Q: What does MACE-MPA-0 (machine-learned potential) give for TaGe (space group Fm-3m)?
A: The average volume per atom is 17.9 A^3/atom.

Q: What does GAM give for In3GaSbAs3 (space group R3m)?
A: The average volume per atom is 31.1 A^3/atom.

Task: estimate the DFT (LDA) result for IrGe2 (space group Pnnm, No. 58).
Answer: average volume per atom 16.8 A^3/atom

Task: estimate the DFT (LDA) result for PbCoTi2 (space group F-43m, No. 216).
Answer: average volume per atom 15.5 A^3/atom

Task: estimate the DFT-PBEsol result for NiTiGe (space group Pnma, No. 62) (-1% uniaxial strain along [010]).
Answer: average volume per atom 13.4 A^3/atom

Q: What does PET-OMAD-S (machine-learned potential) give for AgInSn (space group R-3m)?
A: The average volume per atom is 23.8 A^3/atom.

Task: estimate the DFT-PBEsol result for In3Ru (space group P4_2/mnm, No. 136) (+0.8% uniaxial strain along [110]).
Answer: average volume per atom 22.1 A^3/atom

Q: What does PET-OMat-S (machine-learned potential) give for Nb2CaBaB8 (space group Immm, No. 71)?
A: The average volume per atom is 11.4 A^3/atom.

Task: estimate the PBEsol+D3(BJ) result for boron monoselenide (space group P-3m1, No. 164).
Answer: average volume per atom 15.4 A^3/atom

Q: What does PBEsol+D3(BJ) give for Cu3K3P2 (space group R-3m, No. 166)?
A: The average volume per atom is 20.9 A^3/atom.
Measurements on it find a volume of 23.53 Å³/atom (diffraction).

Task: estimate the DFT-PBEsol result for InTi3N (space group Pm-3m, No. 221) (+1.5% uniaxial strain along [001]).
Answer: average volume per atom 14.3 A^3/atom

Q: What does PET-OMat-S+D3(BJ) (machine-learned potential) give for sodium disulfide (space group P-1, No. 2)?
A: The average volume per atom is 23.1 A^3/atom.
In experiments on NaS (R-3m), the volume is 26.23 Å³/atom (diffraction).